r2SCAN+U gives monoclinic AgCo₃NiO₈ (space group C2/m, #12) (remark: without scattering by electrons or spins) a lattice thermal conductivity along the a axis at 300 K from the Boltzmann transport equation with r2SCAN+U of 21.45 W m⁻¹ K⁻¹, a lattice thermal conductivity along the b axis at 300 K (BTE, r2SCAN+U) of 19.17 W m⁻¹ K⁻¹, a κL along c at 300 K (r2SCAN+U, phonon BTE) of 7.00 W m⁻¹ K⁻¹, a largest principal value of the r2SCAN+U BTE lattice thermal conductivity tensor at 300 K of 21.45 W m⁻¹ K⁻¹ and an average lattice thermal conductivity of the isotopically pure crystal at 300 K (BTE, r2SCAN+U) of 15.16 W m⁻¹ K⁻¹.
r2SCAN+U gives orthorhombic Cu₂O₃Sr (space group Cmmm, #65) (remark: without scattering by spins) a lattice thermal conductivity along the a axis at 300 K from the Boltzmann transport equation with r2SCAN+U of 12.71 W m⁻¹ K⁻¹, a lattice thermal conductivity along the b axis at 300 K (BTE, r2SCAN+U) of 8.59 W m⁻¹ K⁻¹, a κL along c at 300 K (r2SCAN+U, phonon BTE) of 4.62 W m⁻¹ K⁻¹, a largest principal value of the r2SCAN+U BTE lattice thermal conductivity tensor at 300 K of 12.71 W m⁻¹ K⁻¹ and an average lattice thermal conductivity of the isotopically pure crystal at 300 K (BTE, r2SCAN+U) of 8.70 W m⁻¹ K⁻¹.
r2SCAN+U predicts that tetragonal CdNi₂O₄ (space group I4₁/amd, #141) (remark: without scattering by spins) has a lattice thermal conductivity along the a axis at 300 K from the Boltzmann transport equation with r2SCAN+U of 9.61 W m⁻¹ K⁻¹, a lattice thermal conductivity along the b axis at 300 K (BTE, r2SCAN+U) of 9.61 W m⁻¹ K⁻¹, a κL along c at 300 K (r2SCAN+U, phonon BTE) of 6.96 W m⁻¹ K⁻¹, a largest principal value of the r2SCAN+U BTE lattice thermal conductivity tensor at 300 K of 9.61 W m⁻¹ K⁻¹ and an average lattice thermal conductivity of the isotopically pure crystal at 300 K (BTE, r2SCAN+U) of 8.89 W m⁻¹ K⁻¹.
r2SCAN+U gives tetragonal Ag₂CaO₄ (space group I4₁/a, #88) a lattice thermal conductivity along the a axis at 300 K from the Boltzmann transport equation with r2SCAN+U of 10.93 W m⁻¹ K⁻¹, a lattice thermal conductivity along the b axis at 300 K (BTE, r2SCAN+U) of 10.93 W m⁻¹ K⁻¹, a κL along c at 300 K (r2SCAN+U, phonon BTE) of 12.25 W m⁻¹ K⁻¹, a largest principal value of the r2SCAN+U BTE lattice thermal conductivity tensor at 300 K of 12.25 W m⁻¹ K⁻¹, a Λ50 (r2SCAN+U phonon BTE, 300 K) of 51.2 nm and an average lattice thermal conductivity of the isotopically pure crystal at 300 K (BTE, r2SCAN+U) of 11.47 W m⁻¹ K⁻¹.
r2SCAN+U gives monoclinic CuNa₄O₃ (space group Cc, #9) (remark: without scattering by spins) a lattice thermal conductivity along the a axis at 300 K from the Boltzmann transport equation with r2SCAN+U of 1.03 W m⁻¹ K⁻¹, a lattice thermal conductivity along the b axis at 300 K (BTE, r2SCAN+U) of 1.14 W m⁻¹ K⁻¹, a κL along c at 300 K (r2SCAN+U, phonon BTE) of 1.24 W m⁻¹ K⁻¹, a largest principal value of the r2SCAN+U BTE lattice thermal conductivity tensor at 300 K of 1.27 W m⁻¹ K⁻¹ and an average lattice thermal conductivity of the isotopically pure crystal at 300 K (BTE, r2SCAN+U) of 1.14 W m⁻¹ K⁻¹.
r2SCAN+U predicts that rhombohedral CaGaO₁₂P₃Ti (space group R3c, #161) has a lattice thermal conductivity along the a axis at 300 K from the Boltzmann transport equation with r2SCAN+U of 1.70 W m⁻¹ K⁻¹, a lattice thermal conductivity along the b axis at 300 K (BTE, r2SCAN+U) of 1.70 W m⁻¹ K⁻¹, a κL along c at 300 K (r2SCAN+U, phonon BTE) of 1.57 W m⁻¹ K⁻¹, a largest principal value of the r2SCAN+U BTE lattice thermal conductivity tensor at 300 K of 1.70 W m⁻¹ K⁻¹, a Λ50 (r2SCAN+U phonon BTE, 300 K) of 2.7 nm and an average lattice thermal conductivity of the isotopically pure crystal at 300 K (BTE, r2SCAN+U) of 1.66 W m⁻¹ K⁻¹.
r2SCAN+U gives triclinic La₄MgMo₂O₁₂ (space group P-1, #2) (remark: without scattering by spins) a lattice thermal conductivity along the a axis at 300 K from the Boltzmann transport equation with r2SCAN+U of 2.56 W m⁻¹ K⁻¹, a lattice thermal conductivity along the b axis at 300 K (BTE, r2SCAN+U) of 1.95 W m⁻¹ K⁻¹, a κL along c at 300 K (r2SCAN+U, phonon BTE) of 2.63 W m⁻¹ K⁻¹, a largest principal value of the r2SCAN+U BTE lattice thermal conductivity tensor at 300 K of 2.67 W m⁻¹ K⁻¹ and an average lattice thermal conductivity of the isotopically pure crystal at 300 K (BTE, r2SCAN+U) of 2.38 W m⁻¹ K⁻¹.
r2SCAN+U gives pyrophanite (manganese metatitanate) (remark: without scattering by spins) a lattice thermal conductivity along the a axis at 300 K from the Boltzmann transport equation with r2SCAN+U of 8.68 W m⁻¹ K⁻¹, a lattice thermal conductivity along the b axis at 300 K (BTE, r2SCAN+U) of 8.68 W m⁻¹ K⁻¹, a κL along c at 300 K (r2SCAN+U, phonon BTE) of 7.23 W m⁻¹ K⁻¹, a largest principal value of the r2SCAN+U BTE lattice thermal conductivity tensor at 300 K of 8.68 W m⁻¹ K⁻¹ and an average lattice thermal conductivity of the isotopically pure crystal at 300 K (BTE, r2SCAN+U) of 8.21 W m⁻¹ K⁻¹.
r2SCAN+U+rVV10 gives CaCoF6 (space group R-3) (remark: without scattering by spins) a lattice thermal conductivity along the a axis at 300 K from the Boltzmann transport equation with r2SCAN+U of 1.61 W m⁻¹ K⁻¹, a lattice thermal conductivity along the b axis at 300 K (BTE, r2SCAN+U) of 1.61 W m⁻¹ K⁻¹, a κL along c at 300 K (r2SCAN+U, phonon BTE) of 2.25 W m⁻¹ K⁻¹, an average lattice thermal conductivity of the isotopically pure crystal at 300 K (BTE, r2SCAN+U) of 1.82 W m⁻¹ K⁻¹ and a largest principal value of the r2SCAN+U BTE lattice thermal conductivity tensor at 300 K of 2.25 W m⁻¹ K⁻¹.
r2SCAN+U gives triclinic B₆LaMnO₁₈Sr₆ (space group P-1, #2) (remark: without scattering by spins) a lattice thermal conductivity along the a axis at 300 K from the Boltzmann transport equation with r2SCAN+U of 1.32 W m⁻¹ K⁻¹, a lattice thermal conductivity along the b axis at 300 K (BTE, r2SCAN+U) of 1.31 W m⁻¹ K⁻¹, a κL along c at 300 K (r2SCAN+U, phonon BTE) of 1.23 W m⁻¹ K⁻¹, a largest principal value of the r2SCAN+U BTE lattice thermal conductivity tensor at 300 K of 1.38 W m⁻¹ K⁻¹ and an average lattice thermal conductivity of the isotopically pure crystal at 300 K (BTE, r2SCAN+U) of 1.31 W m⁻¹ K⁻¹.
r2SCAN+U predicts that orthorhombic BaCu₂O₃ (space group Cmmm, #65) (remark: without scattering by spins) has a lattice thermal conductivity along the a axis at 300 K from the Boltzmann transport equation with r2SCAN+U of 9.15 W m⁻¹ K⁻¹, a lattice thermal conductivity along the b axis at 300 K (BTE, r2SCAN+U) of 7.44 W m⁻¹ K⁻¹, a κL along c at 300 K (r2SCAN+U, phonon BTE) of 3.73 W m⁻¹ K⁻¹, a largest principal value of the r2SCAN+U BTE lattice thermal conductivity tensor at 300 K of 9.15 W m⁻¹ K⁻¹ and an average lattice thermal conductivity of the isotopically pure crystal at 300 K (BTE, r2SCAN+U) of 6.81 W m⁻¹ K⁻¹.
r2SCAN+U predicts that tetragonal MgNi₂O₄ (space group I4₁/amd, #141) (remark: without scattering by spins) has a lattice thermal conductivity along the a axis at 300 K from the Boltzmann transport equation with r2SCAN+U of 24.12 W m⁻¹ K⁻¹, a lattice thermal conductivity along the b axis at 300 K (BTE, r2SCAN+U) of 24.12 W m⁻¹ K⁻¹, a κL along c at 300 K (r2SCAN+U, phonon BTE) of 18.67 W m⁻¹ K⁻¹, a largest principal value of the r2SCAN+U BTE lattice thermal conductivity tensor at 300 K of 24.12 W m⁻¹ K⁻¹ and an average lattice thermal conductivity of the isotopically pure crystal at 300 K (BTE, r2SCAN+U) of 22.73 W m⁻¹ K⁻¹.
r2SCAN+U gives orthorhombic GaLaMnO₅ (space group Pbam, #55) (remark: without scattering by spins) a lattice thermal conductivity along the a axis at 300 K from the Boltzmann transport equation with r2SCAN+U of 11.95 W m⁻¹ K⁻¹, a lattice thermal conductivity along the b axis at 300 K (BTE, r2SCAN+U) of 13.18 W m⁻¹ K⁻¹, a κL along c at 300 K (r2SCAN+U, phonon BTE) of 13.49 W m⁻¹ K⁻¹, a largest principal value of the r2SCAN+U BTE lattice thermal conductivity tensor at 300 K of 13.49 W m⁻¹ K⁻¹ and an average lattice thermal conductivity of the isotopically pure crystal at 300 K (BTE, r2SCAN+U) of 12.96 W m⁻¹ K⁻¹.
r2SCAN+U predicts that cubic MgMo₂O₄ (space group Fd-3m, #227) (remark: without scattering by spins) has a lattice thermal conductivity along the a axis at 300 K from the Boltzmann transport equation with r2SCAN+U of 30.70 W m⁻¹ K⁻¹, a lattice thermal conductivity along the b axis at 300 K (BTE, r2SCAN+U) of 30.70 W m⁻¹ K⁻¹, a κL along c at 300 K (r2SCAN+U, phonon BTE) of 30.70 W m⁻¹ K⁻¹, a largest principal value of the r2SCAN+U BTE lattice thermal conductivity tensor at 300 K of 30.70 W m⁻¹ K⁻¹ and an average lattice thermal conductivity of the isotopically pure crystal at 300 K (BTE, r2SCAN+U) of 33.25 W m⁻¹ K⁻¹.
r2SCAN+U gives tetragonal CdCu₂O₄ (space group I4₁/a, #88) a lattice thermal conductivity along the a axis at 300 K from the Boltzmann transport equation with r2SCAN+U of 8.50 W m⁻¹ K⁻¹, a lattice thermal conductivity along the b axis at 300 K (BTE, r2SCAN+U) of 8.50 W m⁻¹ K⁻¹, a κL along c at 300 K (r2SCAN+U, phonon BTE) of 10.73 W m⁻¹ K⁻¹, a largest principal value of the r2SCAN+U BTE lattice thermal conductivity tensor at 300 K of 10.73 W m⁻¹ K⁻¹, a Λ50 (r2SCAN+U phonon BTE, 300 K) of 49.3 nm and an average lattice thermal conductivity of the isotopically pure crystal at 300 K (BTE, r2SCAN+U) of 9.36 W m⁻¹ K⁻¹.
r2SCAN+U predicts that popovite (As₂Cu₅O₁₀) (remark: without scattering by spins) has a lattice thermal conductivity along the a axis at 300 K from the Boltzmann transport equation with r2SCAN+U of 3.63 W m⁻¹ K⁻¹, a lattice thermal conductivity along the b axis at 300 K (BTE, r2SCAN+U) of 2.76 W m⁻¹ K⁻¹, a κL along c at 300 K (r2SCAN+U, phonon BTE) of 2.52 W m⁻¹ K⁻¹, a largest principal value of the r2SCAN+U BTE lattice thermal conductivity tensor at 300 K of 4.17 W m⁻¹ K⁻¹ and an average lattice thermal conductivity of the isotopically pure crystal at 300 K (BTE, r2SCAN+U) of 2.84 W m⁻¹ K⁻¹.
r2SCAN+U predicts that kotoite-type manganese orthoborate (remark: without scattering by spins) has a lattice thermal conductivity along the a axis at 300 K from the Boltzmann transport equation with r2SCAN+U of 4.25 W m⁻¹ K⁻¹, a lattice thermal conductivity along the b axis at 300 K (BTE, r2SCAN+U) of 4.41 W m⁻¹ K⁻¹, a κL along c at 300 K (r2SCAN+U, phonon BTE) of 3.98 W m⁻¹ K⁻¹, a largest principal value of the r2SCAN+U BTE lattice thermal conductivity tensor at 300 K of 4.41 W m⁻¹ K⁻¹ and an average lattice thermal conductivity of the isotopically pure crystal at 300 K (BTE, r2SCAN+U) of 4.34 W m⁻¹ K⁻¹.
r2SCAN+U gives NiGeO2 (space group P1) (remark: without scattering by spins) a lattice thermal conductivity along the a axis at 300 K from the Boltzmann transport equation with r2SCAN+U of 2.27 W m⁻¹ K⁻¹, a lattice thermal conductivity along the b axis at 300 K (BTE, r2SCAN+U) of 3.22 W m⁻¹ K⁻¹, a κL along c at 300 K (r2SCAN+U, phonon BTE) of 2.92 W m⁻¹ K⁻¹, a largest principal value of the r2SCAN+U BTE lattice thermal conductivity tensor at 300 K of 3.78 W m⁻¹ K⁻¹ and an average lattice thermal conductivity of the isotopically pure crystal at 300 K (BTE, r2SCAN+U) of 2.75 W m⁻¹ K⁻¹.
r2SCAN+U predicts that triclinic Bi₂FeGaO₆ (space group P1, #1) (remark: without scattering by spins) has a lattice thermal conductivity along the a axis at 300 K from the Boltzmann transport equation with r2SCAN+U of 1.87 W m⁻¹ K⁻¹, a lattice thermal conductivity along the b axis at 300 K (BTE, r2SCAN+U) of 1.77 W m⁻¹ K⁻¹, a κL along c at 300 K (r2SCAN+U, phonon BTE) of 1.73 W m⁻¹ K⁻¹, a largest principal value of the r2SCAN+U BTE lattice thermal conductivity tensor at 300 K of 2.68 W m⁻¹ K⁻¹ and an average lattice thermal conductivity of the isotopically pure crystal at 300 K (BTE, r2SCAN+U) of 1.92 W m⁻¹ K⁻¹.
r2SCAN+U gives orthorhombic F₄Li₂V (space group Imma, #74) (remark: without scattering by spins) a lattice thermal conductivity along the a axis at 300 K from the Boltzmann transport equation with r2SCAN+U of 4.66 W m⁻¹ K⁻¹, a lattice thermal conductivity along the b axis at 300 K (BTE, r2SCAN+U) of 7.13 W m⁻¹ K⁻¹, a κL along c at 300 K (r2SCAN+U, phonon BTE) of 5.32 W m⁻¹ K⁻¹, a largest principal value of the r2SCAN+U BTE lattice thermal conductivity tensor at 300 K of 7.13 W m⁻¹ K⁻¹ and an average lattice thermal conductivity of the isotopically pure crystal at 300 K (BTE, r2SCAN+U) of 5.72 W m⁻¹ K⁻¹.
r2SCAN+U predicts that tetragonal copper(II) aluminate (space group I4₁/amd, #141) (remark: without scattering by spins) has a lattice thermal conductivity along the a axis at 300 K from the Boltzmann transport equation with r2SCAN+U of 6.19 W m⁻¹ K⁻¹, a lattice thermal conductivity along the b axis at 300 K (BTE, r2SCAN+U) of 6.19 W m⁻¹ K⁻¹, a κL along c at 300 K (r2SCAN+U, phonon BTE) of 7.09 W m⁻¹ K⁻¹, a largest principal value of the r2SCAN+U BTE lattice thermal conductivity tensor at 300 K of 7.09 W m⁻¹ K⁻¹ and an average lattice thermal conductivity of the isotopically pure crystal at 300 K (BTE, r2SCAN+U) of 6.51 W m⁻¹ K⁻¹.
r2SCAN+U predicts that Bi2NiO6 (space group P42/mnm) (remark: without scattering by spins) has a lattice thermal conductivity along the a axis at 300 K from the Boltzmann transport equation with r2SCAN+U of 10.69 W m⁻¹ K⁻¹, a lattice thermal conductivity along the b axis at 300 K (BTE, r2SCAN+U) of 10.69 W m⁻¹ K⁻¹, a κL along c at 300 K (r2SCAN+U, phonon BTE) of 11.20 W m⁻¹ K⁻¹, a largest principal value of the r2SCAN+U BTE lattice thermal conductivity tensor at 300 K of 11.20 W m⁻¹ K⁻¹ and an average lattice thermal conductivity of the isotopically pure crystal at 300 K (BTE, r2SCAN+U) of 10.90 W m⁻¹ K⁻¹.
r2SCAN+U predicts that trigonal Ni₁₅O₂₄Ti₄ (space group P-3m1, #164) (remark: without scattering by spins) has a lattice thermal conductivity along the a axis at 300 K from the Boltzmann transport equation with r2SCAN+U of 15.81 W m⁻¹ K⁻¹, a lattice thermal conductivity along the b axis at 300 K (BTE, r2SCAN+U) of 15.81 W m⁻¹ K⁻¹, a κL along c at 300 K (r2SCAN+U, phonon BTE) of 14.69 W m⁻¹ K⁻¹, a largest principal value of the r2SCAN+U BTE lattice thermal conductivity tensor at 300 K of 15.81 W m⁻¹ K⁻¹ and an average lattice thermal conductivity of the isotopically pure crystal at 300 K (BTE, r2SCAN+U) of 15.81 W m⁻¹ K⁻¹.
r2SCAN+U+rVV10 predicts that tetragonal O₅VW (space group P4/n, #85) (remark: without scattering by spins) has a lattice thermal conductivity along the a axis at 300 K from the Boltzmann transport equation with r2SCAN+U of 6.58 W m⁻¹ K⁻¹, a lattice thermal conductivity along the b axis at 300 K (BTE, r2SCAN+U) of 6.58 W m⁻¹ K⁻¹, a κL along c at 300 K (r2SCAN+U, phonon BTE) of 2.51 W m⁻¹ K⁻¹, an average lattice thermal conductivity of the isotopically pure crystal at 300 K (BTE, r2SCAN+U) of 5.25 W m⁻¹ K⁻¹ and a lattice thermal conductivity along the most conductive direction at 300 K (dispersion-corrected r2SCAN+U) of 6.58 W m⁻¹ K⁻¹.
r2SCAN+U predicts that Ti3V2O9 (space group C2/c) (remark: without scattering by spins) has a lattice thermal conductivity along the a axis at 300 K from the Boltzmann transport equation with r2SCAN+U of 6.60 W m⁻¹ K⁻¹, a lattice thermal conductivity along the b axis at 300 K (BTE, r2SCAN+U) of 6.36 W m⁻¹ K⁻¹, a κL along c at 300 K (r2SCAN+U, phonon BTE) of 6.62 W m⁻¹ K⁻¹, a largest principal value of the r2SCAN+U BTE lattice thermal conductivity tensor at 300 K of 6.91 W m⁻¹ K⁻¹ and an average lattice thermal conductivity of the isotopically pure crystal at 300 K (BTE, r2SCAN+U) of 6.58 W m⁻¹ K⁻¹.
r2SCAN+U predicts that ilmenite-type zinc tin trioxide has a lattice thermal conductivity along the a axis at 300 K from the Boltzmann transport equation with r2SCAN+U of 7.57 W m⁻¹ K⁻¹, a lattice thermal conductivity along the b axis at 300 K (BTE, r2SCAN+U) of 7.57 W m⁻¹ K⁻¹, a κL along c at 300 K (r2SCAN+U, phonon BTE) of 5.91 W m⁻¹ K⁻¹, a largest principal value of the r2SCAN+U BTE lattice thermal conductivity tensor at 300 K of 7.57 W m⁻¹ K⁻¹, a Λ50 (r2SCAN+U phonon BTE, 300 K) of 44.9 nm and an average lattice thermal conductivity of the isotopically pure crystal at 300 K (BTE, r2SCAN+U) of 7.10 W m⁻¹ K⁻¹.
r2SCAN+U gives melilite-type CoK₂O₇V₂ (remark: without scattering by spins) a lattice thermal conductivity along the a axis at 300 K from the Boltzmann transport equation with r2SCAN+U of 1.28 W m⁻¹ K⁻¹, a lattice thermal conductivity along the b axis at 300 K (BTE, r2SCAN+U) of 1.28 W m⁻¹ K⁻¹, a κL along c at 300 K (r2SCAN+U, phonon BTE) of 0.60 W m⁻¹ K⁻¹, a largest principal value of the r2SCAN+U BTE lattice thermal conductivity tensor at 300 K of 1.28 W m⁻¹ K⁻¹ and an average lattice thermal conductivity of the isotopically pure crystal at 300 K (BTE, r2SCAN+U) of 1.06 W m⁻¹ K⁻¹.
r2SCAN+U gives delafossite copper(I) ferrite (remark: without scattering by spins) a lattice thermal conductivity along the a axis at 300 K from the Boltzmann transport equation with r2SCAN+U of 17.14 W m⁻¹ K⁻¹, a lattice thermal conductivity along the b axis at 300 K (BTE, r2SCAN+U) of 17.14 W m⁻¹ K⁻¹, a κL along c at 300 K (r2SCAN+U, phonon BTE) of 32.56 W m⁻¹ K⁻¹, a largest principal value of the r2SCAN+U BTE lattice thermal conductivity tensor at 300 K of 32.56 W m⁻¹ K⁻¹ and an average lattice thermal conductivity of the isotopically pure crystal at 300 K (BTE, r2SCAN+U) of 22.59 W m⁻¹ K⁻¹. In the lab, it shows a thermal conductivity of 6 W/(m K) (304 K).
r2SCAN+U gives monoclinic Fe₂O₅P (space group C2/c, #15) (remark: without scattering by spins) a lattice thermal conductivity along the a axis at 300 K from the Boltzmann transport equation with r2SCAN+U of 4.88 W m⁻¹ K⁻¹, a lattice thermal conductivity along the b axis at 300 K (BTE, r2SCAN+U) of 4.57 W m⁻¹ K⁻¹, a κL along c at 300 K (r2SCAN+U, phonon BTE) of 3.92 W m⁻¹ K⁻¹, a largest principal value of the r2SCAN+U BTE lattice thermal conductivity tensor at 300 K of 4.90 W m⁻¹ K⁻¹ and an average lattice thermal conductivity of the isotopically pure crystal at 300 K (BTE, r2SCAN+U) of 4.29 W m⁻¹ K⁻¹.
r2SCAN+U predicts that rhombohedral FeNi₂O₆Sb (space group R3, #146) (remark: without scattering by spins) has a lattice thermal conductivity along the a axis at 300 K from the Boltzmann transport equation with r2SCAN+U of 13.71 W m⁻¹ K⁻¹, a lattice thermal conductivity along the b axis at 300 K (BTE, r2SCAN+U) of 13.71 W m⁻¹ K⁻¹, a κL along c at 300 K (r2SCAN+U, phonon BTE) of 14.15 W m⁻¹ K⁻¹, a largest principal value of the r2SCAN+U BTE lattice thermal conductivity tensor at 300 K of 14.15 W m⁻¹ K⁻¹ and an average lattice thermal conductivity of the isotopically pure crystal at 300 K (BTE, r2SCAN+U) of 13.99 W m⁻¹ K⁻¹.
r2SCAN+U gives tetragonal BiNiO₄ (space group I4₁md, #109) (remark: without scattering by spins) a lattice thermal conductivity along the a axis at 300 K from the Boltzmann transport equation with r2SCAN+U of 6.53 W m⁻¹ K⁻¹, a lattice thermal conductivity along the b axis at 300 K (BTE, r2SCAN+U) of 6.53 W m⁻¹ K⁻¹, a κL along c at 300 K (r2SCAN+U, phonon BTE) of 10.17 W m⁻¹ K⁻¹, a largest principal value of the r2SCAN+U BTE lattice thermal conductivity tensor at 300 K of 10.17 W m⁻¹ K⁻¹ and an average lattice thermal conductivity of the isotopically pure crystal at 300 K (BTE, r2SCAN+U) of 7.78 W m⁻¹ K⁻¹.
r2SCAN+U gives monoclinic Cu₂Fe₂Ge₄O₁₃ (space group P2₁/m, #11) (remark: without scattering by spins) a lattice thermal conductivity along the a axis at 300 K from the Boltzmann transport equation with r2SCAN+U of 2.89 W m⁻¹ K⁻¹, a lattice thermal conductivity along the b axis at 300 K (BTE, r2SCAN+U) of 2.90 W m⁻¹ K⁻¹, a κL along c at 300 K (r2SCAN+U, phonon BTE) of 3.89 W m⁻¹ K⁻¹, a largest principal value of the r2SCAN+U BTE lattice thermal conductivity tensor at 300 K of 3.98 W m⁻¹ K⁻¹ and an average lattice thermal conductivity of the isotopically pure crystal at 300 K (BTE, r2SCAN+U) of 3.27 W m⁻¹ K⁻¹.